Calculated properties

crystal & space group & case & method & remark & result & measured \\
\hline
monoclinic TaMo$_3$S$_6$Se$_2$ & Pm & - & GFN1-xTB (tight binding) & - & DOS near E$_F$ (about ±0.4 eV) 0.302 states/eV per atom & - \\
hexagonal WSeTe & P-6m2 & - & DFT (LDA) & - & volume 21.7 Å³ per atom & - \\
rhombohedral BiFeO3 & R3c & -2.25% biaxial strain in the (0001) plane & DFT (PBE) & doubtful & CBM effective mass 6.11 mₑ & - \\
Sn5SeTe4 & I4/mmm & - & DFT (PBEsol) & - & shear modulus (VRH average) 28.63 GPa; E$_{VRH}$ 71.71 GPa; C$_{11}$ 84.87 GPa; C$_{12}$ 55.68 GPa; C$_{13}$ 4.82 GPa; C$_{33}$ 134.0 GPa & - \\
Ga3AlN4 & P3m1 & - & GFN1-xTB (tight binding) & - & volume 12.8 Å³ per atom & - \\
rock-salt ScP & Fm-3m & - & DFT (PBE) & without LO-TO splitting & highest-frequency Γ mode without LO–TO splitting 301 cm^-1 & - \\
Cd2AsF & R-3m & at 10 GPa & DFT (PBE) & - & DOS near E$_F$ (about ±0.2 eV) 0.044 states/eV per atom & - \\
VReS4 & - & two-dimensional structure, uniaxially strained by +3% along a shortest lattice vector & DFT (PBE) & - & lattice parameter a 3.221 Å; cell parameter along the b axis 5.394 Å; mean distance to the closest neighbouring atom 2.356 Å; thickness d from the bottommost to the topmost atom 3.039 Å; smallest first-neighbour distance of sulfur 2.346 Å; longest S bond length in the first coordination shell 2.397 Å & - \\
cubic Hg$_2$Re$_2$O$_7$ & Fd-3m & - & PET-OMat-S (machine-learned potential) & - & shear modulus (VRH average) 83.55 GPa; E$_{VRH}$ 215.9 GPa; C$_{11}$ 261.9 GPa; C$_{12}$ 128.4 GPa; C$_{44}$ 97.08 GPa; polycrystalline Poisson's ratio ν (Hill average) 0.292 & - \\
cristobalite-type boron phosphate & I-4 & -3% biaxial strain in the (001) plane & DFT (PBE) & - & lattice parameter a 4.306 Å; c-axis lattice parameter 6.824 Å; volumetric mass density 2.776 g/cm^3; mean distance to the closest neighbouring atom 1.483 Å; smallest first-neighbour distance of oxygen 1.471 Å; longest O bond length in the first coordination shell 1.542 Å & BPO4 (tetragonal, I-4): density = 2.804 g/cm³ (X-ray density, grown by chemical transport); unstrained BPO4 (tetragonal, ordered low-cristobalite superstructure, I-4): a = 4.338, c = 6.651 Å (293 K, powder X-ray diffraction with LaB6 standard) \\
trigonal Cd$_2$ZnCl$_6$ & P-3m1 & +4.5% uniaxial strain along [11-20] & GLLB-SC & - & CBM effective mass 0.43 mₑ & - \\
orthorhombic GaVO$_4$ (gallium vanadate) & Cmmm & at 5 GPa & DFT (PBEsol) & - & theoretical minimum direct band gap 0.409 eV & - \\
trigonal In$_3$P$_2$Sb & P3m1 & -1% biaxial strain in the (0001) plane & PET-OMAD-S (machine-learned potential) & - & volume 27.8 Å³ per atom & - \\
D022-TiGa3 & I4/mmm & - & MACE-MPA-0 (machine-learned potential) & - & volume 15.6 Å³ per atom & volume = 15.75 Å³/atom (diffraction) \\
orthorhombic Cu$_2$CoSnS$_4$ (copper cobalt tin sulfide) & Fmm2 & +3% uniaxial strain along [010] & PBE0 & - & net spin moment 0.00 μB/atom & - \\
NaLiS2 & P-6m2 & - & MACE-MPA-0 (machine-learned potential) & - & ΔH$_f$ -0.84 eV per atom & - \\
YScInN3 & I4mm & +2% biaxial strain in the (100) plane, other dimensions held & WC & - & orientationally averaged effective hole mass (harmonic average) 0.349 mₑ & - \\
rutile GeO2 & P42/mnm & +2% biaxial strain in the (100) plane, other dimensions held & DFT (PBEsol) & - & theoretical minimum direct band gap 1.036 eV & unstrained GeO2 (rutile, P42/mnm): optical gap = 5.35 eV (direct-allowed transition) \\
tetragonal RhCd$_2$ & P4/mmm & -0.8% biaxial strain in the (001) plane & WC & - & lowest optical-branch frequency at the BZ center (negative for an imaginary mode) 86.78 cm^-1 & - \\
hexagonal Ta$_2$Cr$_3$Si & P6$_3$/mmc & - & DFT (PBE) & - & volume 13.8 Å³ per atom & - \\
tetragonal CsTl$_2$FeF$_5$ & P4/mbm & - & DFT (r2SCAN) & - & maximum local spin moment 3.690 μB & - \\
SnGe6Si3 & Cm & +1.2% uniaxial strain along [100] & MACE-MPA-0 (machine-learned potential) & - & volume 23.5 Å³ per atom & - \\
rhombohedral RbBrF$_6$ (rubidium hexafluorobromate) & R-3 & - & DFT (PBE) & doubtful: it includes the strain energy of another functional's geometry & ΔH$_f$ -1.58 eV per atom & - \\
orthorhombic AlB$_3$N$_4$ & Pmm2 & at 3 GPa & vdW-DF-C09 & - & CBM effective mass 0.66 mₑ & - \\
rhombohedral CoPd & R-3m & - & DFT (PBE) & - & net spin moment 1.06 μB/atom & CoPd (alloy, Fm-3m): saturation moment per atom = 1.165 μB (magnetic induction) \\
trigonal Pd$_2$In$_3$ & P-3m1 & - & PET-OMat-S (machine-learned potential) & - & ΔH$_f$ -0.47 eV per atom & formation enthalpy = -285 kJ/mol (at 300 K, by direct drop calorimetry) \\
monoclinic Ag$_2$Cu$_3$Al$_5$ & C2/m & - & DFT (PBEsol) & - & lattice parameter a 12.12 Å; cell parameter along the b axis 4.128 Å; c-axis lattice parameter 7.230 Å; volumetric mass density 6.008 g/cm^3; mean distance to the closest neighbouring atom 2.490 Å; cell angle beta (conventional cell) 124.2 deg & - \\
ReMo2WS8 & P-6m2 & uniaxially strained by +2% along [11-20] & PBE+D3(BJ) & - & volume 17.4 Å³ per atom & - \\
orthorhombic MnPtNi$_2$ & Pmmm & - & DFT (PBEsol) & not the ground state; doubtful & net spin moment 0.97 μB/atom & - \\
1T-titanium diselenide & - & -1% biaxial strain in the (0001) plane & rev-vdW-DF2 & without LO-TO splitting & highest-frequency Γ mode without LO–TO splitting 304 cm^-1 & - \\
cubic Y$_2$Mn$_2$O$_7$ & Fd-3m & - & DFT (PBEsol) & - & ΔH$_f$ -2.70 eV per atom & - \\
tetragonal Ti$_2$Ir$_3$Pt$_3$B$_2$ & P4mm & at 6 GPa & DFT (PBE) & - & lattice parameter a 3.887 Å; c-axis lattice parameter 9.415 Å; volumetric mass density 14.93 g/cm^3; mean distance to the closest neighbouring atom 2.179 Å; smallest first-neighbour distance of iridium 1.958 Å; longest Ir bond length in the first coordination shell 2.104 Å & - \\